Computed values

Ti₅Ge₂Si₃ (#10), under an applied pressure of 1.5 GPa | DFT-LDA (remark: doubtful) | density of states within about 0.2 eV of the Fermi level: 0.570 states/eV per atom
LaHg₂NaP₂ (#164) | PET-OMAD-S (machine-learned potential) (remark: doubtful: it relaxed to a cell whose proportions differ from the given one's by over 8%) | formation energy: -0.43 eV/atom
CrFe5Pd2 (I4/mmm) | rVV10 (remark: doubtful) | net magnetic moment: 1.06 μB/atom
W₅Mo₄ (#12) | PET-MAD-S 1.6 (machine-learned potential) | volume: 15.9 Å³/atom
CuMn₄Hf₅ (#123), -1.2% axial strain in the [110] direction | MACE-MPA-0 (machine-learned potential) | volume: 16.1 Å³/atom
Ga₂Ti₆O (#225) | HSE06 hybrid DFT | calculated smallest direct gap: 0.475 eV | shear modulus (Hill average): 73.21 GPa | Young's modulus (Hill average): 189.1 GPa | elastic constant C11: 205.1 GPa | elastic constant C12: 124.3 GPa | elastic constant C44: 109.0 GPa
Zr3IrCoNiAl3 (P-62m) | DFT (PBEsol) | volume: 16.0 Å³/atom
Al₅Rh₃Pt₂ (#123) | mBEEF | density of states within about 0.2 eV of the Fermi level: 0.394 states/eV per atom
GeCO₄ (#82) | MACE-MPA-0 (machine-learned potential) | elastic constant C44: 31.70 GPa | Poisson's ratio (Hill average): 0.252 | longitudinal speed of sound in a polycrystal: 4.821 km/s | transverse speed of sound in a polycrystal: 2.777 km/s | elastic Debye temperature: 403.7 K
SrCuSn (P63/mmc) | HSE06 hybrid DFT | calculated band gap: 0.00 eV
CZTS (#42) | r2SCAN meta-GGA | volume: 19.8 Å³/atom; vs experimental value: Cu2ZnSnS4 (I-4): volume 20.02 Å³/atom (293 K, diffraction)
Pb₂AgLiCl₆ (#146) | DD-r2SCANH | calculated smallest direct gap: 5.577 eV | median energy of the optical transitions: 9.185 eV
Bi₂SnHg (#225) | r2SCAN meta-GGA | formation energy: 0.21 eV/atom
zinc-blende beryllium sulfide, (001)-plane biaxial strain: -2% | TPSS | hole mass (harmonic mean over directions): 0.471 m_e
tetragonal calcium titanate, +0.75% axial strain in the [110] direction | HSE06 hybrid DFT | calculated smallest direct gap: 3.832 eV | energy relative to the unstrained cell: 0.576 meV/atom | uniaxial stress, positive in tension: 2.175 GPa; vs experimental value: unstrained CaTiO3 (orthorhombic perovskite, Pnma): smallest direct gap 3.5 eV (Gamma-Gamma, approximate)
Zn₅MgSe₂Te₄ (#156), (0001)-plane biaxial strain: +1.2% | HSE06 hybrid DFT | lattice constant a: 4.316 Å | lattice constant c: 20.96 Å | density: 5.007 g/cm³ | mean distance to the nearest neighbour: 2.594 Å | shortest distance from Se to its first shell of neighbours: 2.474 Å | longest distance from Se to its first shell of neighbours: 2.588 Å
yttrium monosulfide (#194), atoms initially in the NiAs-type arrangement | DFT (PBEsol) | density of states within about 0.2 eV of the Fermi level: 0.556 states/eV per atom | mean Fermi velocity: 4.684 10⁵ m/s | energy relative to the rocksalt structure: 128.2 meV/atom
AuAg (P4/nmm) | DFT (PBEsol) | density of states within about 0.2 eV of the Fermi level: 0.281 states/eV per atom | energy relative to the P21/m structure: 42.25 meV/atom
ZnAu₂SiS₄ (#7) | HSE06 hybrid DFT | calculated smallest direct gap: 3.183 eV
CaCsSbCl₆ (#149) | MACE-MPA-0 (machine-learned potential) | bulk modulus: 9 GPa
BiLaZn₂O₆ (#148) | r2SCAN meta-GGA | mean electron effective mass: 0.49 m_e
SnCoPd (#129) | DFT (PBEsol) | volume: 15.7 Å³/atom
InSr (#166), atoms initially in the CuPt-type arrangement | r2SCAN meta-GGA | elastic constant C44: 21.68 GPa | energy relative to the R-3m structure: 155.3 meV/atom
ZrCoGe (Pnma), +1% biaxial strain in the (001) plane, other dimensions held | HSE06 hybrid DFT | density of states within about 0.4 eV of the Fermi level: 0.460 states/eV per atom | energy relative to the unstrained cell: 3.511 meV/atom | mean in-plane stress, positive in tension: 3.648 GPa
Ga2AlB2As5 (Cm), -1% biaxial strain in the (010) plane | DFT (PBEsol) (remark: doubtful: the gap is so narrow that the bands may be inverted) | hole mass (harmonic mean over directions): 0.325 m_e
RbAg2AuSe2 (C2/m) | DFT (PBEsol) | hole mass (harmonic mean over directions): 0.456 m_e
PdTi₄Hf₂Sb (#6) | SG4 | density of states within about 0.2 eV of the Fermi level: 0.970 states/eV per atom
Al₃Ag₂ (#164) | PET-OMAD-S (machine-learned potential) | formation energy: 0.01 eV/atom
Co₃FeSc₂ (#166), +1.6% biaxial strain parallel to (0001), zero out-of-plane strain | DFT-LDA (remark: doubtful) | magnetocrystalline anisotropy (positive for an easy axis): -0.076 meV/atom | magnetocrystalline anisotropy per volume (positive for an easy axis): -0.951 MJ/m³ | orbital moment of the most magnetic element: 0.040 μB | energy relative to the unstrained cell: 7.984 meV/atom | mean in-plane stress, positive in tension: 5.924 GPa
PtLiRbF₆ (#162) | PET-MAD-S 1.6 (machine-learned potential) | volume: 15.1 Å³/atom
C₆H₄ClN₃ (#2), under an applied pressure of 0.5 GPa | PBEsol+D3(BJ) | calculated smallest direct gap: 2.747 eV
Sc₃TeS₂ (#164) | PET-MAD-S 1.6 (machine-learned potential) (remark: doubtful: it includes the strain energy of another functional's geometry) | formation energy: -1.63 eV/atom